Within r²SCAN, Sr₂BiI in R3̄m, #166 is found to have a density of 5.129 g/cm³, a mean distance to the nearest neighbour of 3.385 Å, a lattice constant a of 4.919 Å, a lattice constant c of 23.69 Å and a mean distance from the Sr site to its 6 nearest neighbours of 3.467 Å.
BaPb₃F₈ in Pm3̄m, #221 was studied in r²SCAN, where its mean electron mass equals 1.04 electron masses.
Within optB86b-vdW, Rh₄NiPtAl₆ in I4/mmm, #139 (remark: doubtful: it includes the strain energy of another functional's geometry) is found to have an energy of mixing from Rh2NiAl3 and Rh2PtAl3 in the P4/mmm structure of -2.555 meV/atom.
MgCdZn₂Se₄ in I4̄2m, #121 was studied in r²SCAN, where its mean electronic relative permittivity equals 5.783 and its long-wavelength refractive index (mean over directions) equals 2.405.
Within HSE, NaLiSrBr₄ in Cm, #8 (at 4 GPa) is found to have a volume of 26.3 Å³ per atom.
Within HSE, ScZrV₂Bi₂ in I4mm, #107 (remark: without LO-TO splitting) is found to have a top optical phonon of 274 cm⁻¹.
Sn3PO4F3 in R3 was studied in WC, where its volume equals 16.3 Å³ per atom. Experimentally, it has a volume of 17.34 Å³/atom (diffraction).
Within PET-MAD-S 1.6 (machine-learned potential), Cu₂InAlSe₄ in I4̄, #82 is found to have an energy of formation of -0.65 eV per atom.
ScNb₂Zn in P4/mmm, #123 was studied in GGA-PBEsol, where its volume equals 17.4 Å³ per atom.
ScAlPAs in R3m was studied in HSE, where its calculated smallest direct gap equals 2.255 eV.
MgHg₃Te₄ in P4̄3m, #215 was studied in GW (G0W0 from r2SCAN), where its calculated band gap equals 0.63 eV.
FeCo₂Sn₄ in I4/mmm, #139 was studied in r²SCAN (remark: doubtful), where its elastic constant C44 equals 17.42 GPa, its Poisson's ratio (Hill average) equals 0.400, its longitudinal speed of sound in a polycrystal equals 3.735 km/s, its transverse speed of sound in a polycrystal equals 1.526 km/s and its elastic Debye temperature equals 198.4 K.